r2SCAN+rVV10+SOC gives C5RuSe5 (space group C2/c) (8 GPa) a volume per atom of 18 Å³ per atom. DFT (PBEsol) gives Ga3B2SbN3As3 (space group P31m) (at 4.5 GPa) a volume per atom of 14 Å³ per atom. PET-OMAD-S+D3(BJ) (machine-learned potential) gives C18H14N2S4 (space group P21/c) ((100)-plane biaxial strain: +0.5%) a volume per atom of 11 Å³ per atom. Experimentally, unstrained C18H14N2S4 (P21/c) has a volume of 11.28 Å³/atom (295 K, diffraction). DFT (PBEsol) gives LaYO2Te (space group I4mm) ((001)-plane biaxial strain: -1.6%) a volume per atom of 20 Å³ per atom. DFT (r2SCAN) gives NaF5 (space group I41/amd) (10 GPa) a volume per atom of 11 Å³ per atom. DFT (r2SCAN) gives R-Nb2O5 (space group C2/m) a volume per atom of 14 Å³ per atom. As measured, it has a volume of 14.64 Å³/atom (diffraction). DFT (PBEsol) predicts that Ti5Pt4NiGe5 (space group R3m) (at 3 GPa) has a volume per atom of 16 Å³ per atom. DFT (r2SCAN) predicts that Pb2GeMgTe4 (space group Cmmm) (4 GPa) has a volume per atom of 29 Å³ per atom. SevenNet-0 (machine-learned potential) predicts that PtAuO2 (space group P2/m) (uniaxial strain ∥ [001]: -2%) has a volume per atom of 15 Å³ per atom. rVV10 predicts that C12H8AuN5O3 (space group C2) has a volume per atom of 11 Å³ per atom. MACE-MPA-0 (machine-learned potential) predicts that Sr2Ag2CuO2Se2 (space group I4/mmm) has a volume per atom of 19 Å³ per atom. DFT (PBEsol) gives BaMnP (space group P4/nmm) a volume per atom of 24 Å³ per atom.